Simulation summary

Calculations on half-Heusler MgCuSn with DFT (r2SCAN) yield a lattice parameter along the a axis of 6.177 Å. Measurements on MgCuSn (F-43m) find a = 6.26 Å (CaF2 type).
Calculations on cubic Cu8O2SeS [F-43m, cubic] with DFT (PBEsol) yield an average volume per atom of 16 Å^3/atom.
Calculations on monoclinic ordered Ta0.5Nb0.5W [P2/m, monoclinic] with WC yield an electronic DOS in a window of about ±0.4 eV centered on the Fermi energy of 0.679 states/eV per atom.
Calculations on the point defect I(Se) (site 2 of 3) in rhombohedral Pb4SnSe5 [R-3m, rhombohedral] (1 out of 20) with DFT (PBEsol) yield a substitution energy of 0.3 eV.
Calculations on the (010) facet of β-Ga2Se3 (film 11.7 angstroms in thickness) with HSE06@PBE yield an electron affinity χ of 3.8 eV.
Calculations on the point defect P(Se) in Janus SnSSe [P3m1, trigonal] (doped with 16.7% phosphorus and biaxially strained by +0.75% in the (0001) plane) with hybrid DFT (HSE06) (remark: doubtful) yield a computed widest band gap in the vicinity of the Fermi level of 0.304 eV and a net spin magnetization integrated over the cell of 0.999 μ_B. In experiments on SnSSe (alloy, P-3m1), the band gap is 1.59 eV (nanostructure, diffuse reflectance).
With DFT (PBE), we obtain for the (11-20) surface of Cr3TaCN3 [P3m1] (6.9 Å film) (remark: doubtful) an electronic DOS in a window of about ±0.2 eV centered on the Fermi energy of 0.684 states/eV per atom.
With DFT (PBEsol), we obtain for NaLiCO3 [C2/m] a maximum phonon frequency at Γ (simulation cell) of 1452 cm-1.
Calculations on Pb3HgSeTe3 [Amm2] with DFT (PBEsol) yield an average volume per atom of 32 Å^3/atom.
With DFT (r2SCAN), we obtain for the (010) facet of monoclinic ordered GeSe0.5Te0.5 [Cm, monoclinic] (film 8.1 angstroms in thickness) an avg. NN distance rNN of 2.588 Å, a film thickness (nucleus to nucleus) of 6.241 Å and a shortest nearest-neighbor distance of 2.474 Å.
With DFT (PBEsol), we obtain for the (11-20) facet of rhombohedral ordered Cd0.5Hg0.5S [R3m, rhombohedral] (film 8.3 angstroms in thickness) a surface energy σ of 0.3 J m-2.
Calculations on tetragonal AlWMo [I4mm, tetragonal] with optB88-vdW yield an electronic DOS in a window of about ±0.2 eV centered on the Fermi energy of 0.786 states/eV per atom and a mean Fermi velocity ⟨vF⟩ of 3.491 10⁵ m/s.
Calculations on a sheet of Bi3Se4 [R-3m] (2 layers) with DFT (r2SCAN) yield an E_vac − EF of 4.6 eV.
With SevenNet-0 (machine-learned potential), we obtain for orthorhombic La2B3C [Amm2, orthorhombic] (remark: doubtful: the cell and its end members may not have kept one structure) a mixing energy relative to LaC2 and LaB2 in the I4/mmm structure of -40.85 meV/atom.
With DFT (PBE), we obtain for PtNi3Al4 [P4/mmm] a lattice parameter along the a axis of 5.896 Å and a lattice parameter c of 2.945 Å.
With HSE06@PBE, we obtain for a freestanding sheet of rhombohedral GaS [R-3m, rhombohedral] (3-layer stack) an electron affinity χ of 3.6 eV.
Calculations on a sheet of NbSnS3Se [Cm] (2 layers) with r²SCAN+D3(BJ) yield an avg. NN distance rNN of 2.476 Å, a geometric thickness (center to center of the outermost atoms) of 8.997 Å and an average spacing between neighboring layers of 5.909 Å.
Calculations on the (11-20) facet of rhombohedral AgSnTeSe [R3m, rhombohedral] (film 6.3 angstroms in thickness) with DFT (PBE) yield an electronic DOS in a window of about ±0.2 eV centered on the Fermi energy of 0.317 states/eV per atom.
Calculations on a film, in (100) orientation, of CoNi3Si4 (film thickness ~8 Å, plane indexed on the ordered lattice, Sn replacing the outermost Si atoms) with RPBE yield an electronic DOS in a window of about ±0.2 eV centered on the Fermi energy of 0.402 states/eV per atom.
Calculations on a freestanding sheet of ordered Sn0.5Ge0.5S0.5Se1.5 with DFT (r2SCAN) (remark: doubtful: it includes the strain energy of another functional's geometry) yield an alloy formation energy referenced to the corresponding Sn2SSe3 and Ge2SSe3 sheets of 14.18 meV/atom.
Calculations on tetragonal ZrGeO4 [I4_1/a, tetragonal] with DFT (PBE) yield a computed bandgap energy of 3.7 eV.
With DFT (PBEsol), we obtain for Sc2InGaN4 [P4/mmm] a computed lowest direct bandgap of 0.586 eV.
Calculations on the (100) surface of HfTiO4 [I-4m2] (3.9 Å film) with hybrid DFT (HSE06) yield an electron affinity χ of 2.8 eV.
Calculations on the point defect Pb(Al) (next to 6 Al and 6 Ti) in tetragonal TiAl2 [I4_1/amd, tetragonal] (1 out of 16) with PET-OMat-S (machine-learned potential) yield a substitution energy of 1.7 eV.
Calculations on rhombohedral ordered TiNCl0.5Br0.5 [R3m, rhombohedral] with DFT-LDA yield a computed bandgap energy of 0.6 eV.
With DFT (PBEsol), we obtain for the (010) facet of monoclinic ordered Cd0.6Hg0.2Zn0.2Te [Cm, monoclinic] (film 9.1 angstroms in thickness) a surface energy σ of 0.2 J m-2.
Calculations on the point defect Ti(Ta) in orthorhombic ordered Ta0.5Nb0.5N [Imm2, orthorhombic] (1 out of 9) with DFT (PBEsol) yield a computed widest band gap in the vicinity of the Fermi level of 0.376 eV and a computed E_LUMO − E_HOMO of 0.000 eV.
With PBE+D3, we obtain for rhombohedral CuInSe2 [R3m, rhombohedral] an electronic DOS in a window of about ±0.4 eV centered on the Fermi energy of 0.183 states/eV per atom.
Calculations on the point defect N(O) in ZnO (1 out of 18) with DFT-LDA yield a lattice parameter along the a axis of 3.180 Å, a lattice parameter c of 5.170 Å, a mean distance between the dopant and its 4 nearest neighbours of 1.902 Å and a lattice volume change on a per-atom basis of -0.080 %.
Calculations on rhombohedral CaCdSn2O6 [R3, rhombohedral] with DFT (PBEsol) yield a ΔHf of -1.9 eV/atom.
With DFT (PBEsol), we obtain for the (100) surface of ε-Cu3Sn [Pmmn] (8.5 Å film) an avg. NN distance rNN of 2.601 Å, a film thickness (nucleus to nucleus) of 6.794 Å and a shortest nearest-neighbor distance of 2.557 Å.
With HSE06@PBE, we obtain for the (11-20) facet of hexagonal CaHCl [P6_3/mmc, hexagonal] (film 5.8 angstroms in thickness) an electron affinity χ of 1.1 eV.